DFT results

[r²SCAN] Pd3Sn7Sb2 (space group P3m1), no spin: formation energy = -0.22 eV per atom
[r²SCAN] rubidium lead vanadium oxide (RbPbVO4) (space group P-1), non-spin-polarized: ρ = 4.61 g/cc, atomisation energy per atom = 4.98 eV per atom
[r2SCAN+rVV10] Li4Eu3GeAs2 (space group R-3m): bulk elastic modulus = 39 GPa
[r2SCAN+U] titanium fluoride (TiF3) (space group C2/c): theoretical band gap = 1.46 eV
[HSE06] cesium palladium bismuth phosphide (Cs2PdBiP) (space group Ama2): theoretical band gap = 1.34 eV
[r²SCAN] lithium niobium oxide (LiNbO3) (space group I4/mcm): formation energy = -2.57 eV per atom [lab value: LiNbO3 (rhombohedral, R3c): formation enthalpy -1342 kJ/mol, or -2.782 eV/atom (powder, 298 K, oxide melt solution calorimetry with thermochemical cycle)]
[PBEsol] HfRhGe (space group P-62m): net magnetization = 0.00 μB per atom
[r2SCAN+U] lithium cobalt technetium oxide (Li2CoTcO4) (space group C2): ρ = 5.25 g/cc, E_hull (compound itself excluded from the hull) = 18 meV per atom
[PBE] lanthanum molybdenum oxide (La2MoO5) (space group I4/m): ρ = 6.13 g/cc, E_hull (compound itself excluded from the hull) = 34 meV per atom, atomisation energy per atom = 6.69 eV per atom
[PBE] scandium nickel silicide (Sc2Ni3Si) (space group P63/mmc): theoretical band gap = 0.00 eV
[PBE] CsSrPS4 (space group P21): theoretical smallest direct band-gap energy Eg,dir = 2.79 eV
[PBE] chromium cobalt phosphide (CrCoP) (space group Pnma): site magnetic moment (max.) = 2.08 Bohr magnetons, μ0M = 0.00 T, magnitude of the spin polarization at the Fermi level = 0.0 %, energy advantage of parallel spin alignment over the best alternative arrangement = -40 meV per magnetic atom
[r²SCAN] Nb4Co8Al3Si (space group I4/mmm): mean atomic volume = 12.9 Å3/atom
[r2SCAN+U] V2O3F (space group Amm2): ferromagnetic stabilization energy at fixed geometry = 20.4 meV per magnetic atom, change in E_AFM − EFM per 1% volume expansion = -0.43 meV per magnetic atom, relative volume difference between parallel and antiparallel spin alignments (parallel minus antiparallel) = -0.14 %, ratio of magnetic moment magnitudes, parallel to antiparallel spin order = 1.03
[r²SCAN] NaCl-type LaS: ρ = 5.56 g/cc, atomisation energy per atom = 5.88 eV per atom, density of states at the Fermi energy = 0.59 per eV per atom [lab value: density 5.61 g/cm³ (x-ray), cohesive energy 281.16 kcal/mol, or 6.0961 eV per atom]
[r²SCAN] hafnium tantalum ruthenium boride (HfTa2Ru2B2) (space group Cmmm): ρ = 13.75 g/cc, atomisation energy per atom = 7.50 eV per atom, density of states at the Fermi energy = 0.481 per eV per atom